Calculated properties

1. SrFeRhAs2 (space group I-4m2), neutral vacancy on the Sr sublattice, supercell of 25 atoms: r²SCAN+rVV10 DOS within ~0.4 eV of E_F 0.433 states/eV per atom
2. Ti8N4O (space group P-4m2), neutral vacancy on the Ti sublattice (next to 1 N and 2 O), supercell of 26 atoms: DFT-PBEsol DOS within ~0.4 eV of E_F 0.598 states/eV per atom
3. RhSi2 (space group Cmce): DFT-r2SCAN (remark: doubtful) DOS within ~0.4 eV of E_F 0.303 states/eV per atom
4. TiMoAlN (space group P-3m1), C at the N position (next to 6 Mo), 1 out of 8: DFT-HSE06 DOS within ~0.4 eV of E_F 0.401 states/eV per atom
5. BaIrS2 (space group Cmcm): mBEEF DOS within ~0.4 eV of E_F 0.471 states/eV per atom
6. Co2FeAl (space group Fm-3m): MVS DOS within ~0.4 eV of E_F 0.493 states/eV per atom, spin polarisation of the electronic states near the Fermi level -30.47 %, maximum local spin moment 2.983 μB [experimental value: CoFe0.5Al0.5 (Pm-3m): ordered moment 2.68 μB (film, 10 nm, for Fe, 300 K, XMCD sum rules)]
7. L10 iron platinum (space group P4/mmm): DFT-PBEsol DOS within ~0.4 eV of E_F 0.782 states/eV per atom, spin polarisation of the electronic states near the Fermi level -28.99 %, maximum local spin moment 2.925 μB [experimental value: ordered moment 2.8 μB (for Fe, by neutron diffraction, on a bulk sample)]
8. Y6SbP2Se3 (space group P-1), Cl at the P position, 1 out of 6: DFT-r2SCAN DOS within ~0.4 eV of E_F 0.350 states/eV per atom
9. AuCuIn (space group I4mm): DFT-HSE06 DOS within ~0.4 eV of E_F 0.243 states/eV per atom
10. Zr3Ir4 (space group R-3), Au at the Ir position (14-fold site), 1 out of 16: WC DOS within ~0.4 eV of E_F 0.585 states/eV per atom
11. La4SnSb2 (space group I-42d), neutral vacancy on the Sb sublattice, supercell of 28 atoms: DFT-PBEsol DOS within ~0.4 eV of E_F 0.982 states/eV per atom
12. Nb14VPt (space group P4/mmm): r²SCAN+SOC DOS within ~0.4 eV of E_F 1.053 states/eV per atom
13. Zr5Ti3N4 (space group Pmm2), neutral N vacancy (site 3 of 4), 36-atom cell: DFT-HSE06 DOS within ~0.4 eV of E_F 0.431 states/eV per atom
14. LaNb2Al4 (space group I4/mmm), neutral vacancy on the Nb sublattice, supercell of 28 atoms: DFT-r2SCAN DOS within ~0.4 eV of E_F 0.636 states/eV per atom
15. Nb2MoCrN4 (space group Pm), neutral N vacancy (next to 3 Cr and 3 Nb), 32-atom cell: DFT-r2SCAN DOS within ~0.4 eV of E_F 0.324 states/eV per atom, spin polarisation of the electronic states near the Fermi level -1.86 %, cell spin magnetic moment 0.236 μB, maximum local spin moment 2.626 μB
16. Ca2Zn7In (space group P-4m2), Ni at the Zn position (site 3 of 5), dopant: Ni, 3.57%: DFT-HSE06 DOS within ~0.4 eV of E_F 0.402 states/eV per atom
17. CsCl-type RuSi (space group Pm-3m), As substituting for Ru, 1 in 16: TASK DOS within ~0.4 eV of E_F 0.191 states/eV per atom
18. TaCo3 (space group P6_3/mmc), Cu at the Co position, 1 out of 18: DFT-HSE06 DOS within ~0.4 eV of E_F 0.462 states/eV per atom
19. MoPd12 (space group Im-3): vdW-DF-C09 DOS within ~0.4 eV of E_F 1.210 states/eV per atom
20. Ca4Mg (space group I4/m), neutral Mg-on-Ca antisite, supercell of 25 atoms: r²SCAN+D3(BJ)-ATM DOS within ~0.4 eV of E_F 1.002 states/eV per atom
21. Sc4FeRh3 (space group I4/mmm), neutral vacancy on the Fe sublattice, supercell of 32 atoms: DFT (LDA) DOS within ~0.4 eV of E_F 0.513 states/eV per atom
22. La2ZrRh4Sb3 (space group P-4m2), neutral Rh vacancy (site 1 of 3), 30-atom cell: DFT-PBEsol DOS within ~0.4 eV of E_F 0.702 states/eV per atom
23. TaTi2WMo2 (space group P4/mmm): DFT (LDA) DOS within ~0.4 eV of E_F 1.309 states/eV per atom
24. MgSc2InN (space group P4/mmm), neutral In vacancy, 30-atom cell: DFT-PBEsol DOS within ~0.4 eV of E_F 0.384 states/eV per atom
25. RuTlTeO6 (space group P312): DFT-r2SCAN DOS within ~0.4 eV of E_F 0.288 states/eV per atom, spin polarisation of the electronic states near the Fermi level -40.73 %, maximum local spin moment 1.256 μB
26. Nb2MoN3 (space group P-6m2), O at the N position (site 2 of 3), 1 out of 24: DFT-PBEsol DOS within ~0.4 eV of E_F 0.436 states/eV per atom
27. NbPtAg4 (space group P2/m): DFT-HSE06 DOS within ~0.4 eV of E_F 0.510 states/eV per atom
28. TiMnGaC (space group P6_3mc), neutral Ga self-interstitial, supercell of 32 atoms: DFT-PBEsol DOS within ~0.4 eV of E_F 0.604 states/eV per atom, spin polarisation of the electronic states near the Fermi level 3.48 %, maximum local spin moment 1.191 μB
29. Mg3LaAl8 (space group P3m1): DFT-PBEsol DOS within ~0.4 eV of E_F 0.418 states/eV per atom, Hill-averaged shear modulus G_H 33.89 GPa, VRH-averaged elastic modulus E 86.69 GPa, elastic stiffness constant C11 107.1 GPa, elastic stiffness constant C12 42.13 GPa, elastic stiffness constant C13 42.04 GPa
30. (111)-oriented manganese diantimonide surface (space group Pa-3), 3.7 Å slab: DFT-PBEsol DOS within ~0.4 eV of E_F 0.534 states/eV per atom, spin polarisation of the electronic states near the Fermi level -30.81 %, maximum local spin moment 3.356 μB
31. CaCoGa4 (space group P2_1/m), Ni at the Co position, 1 out of 4: DFT-PBEsol DOS within ~0.4 eV of E_F 0.451 states/eV per atom
32. Ba2S (space group P4/nmm), neutral N in an interstitial position, supercell of 24 atoms: rev-vdW-DF2 DOS within ~0.4 eV of E_F 0.756 states/eV per atom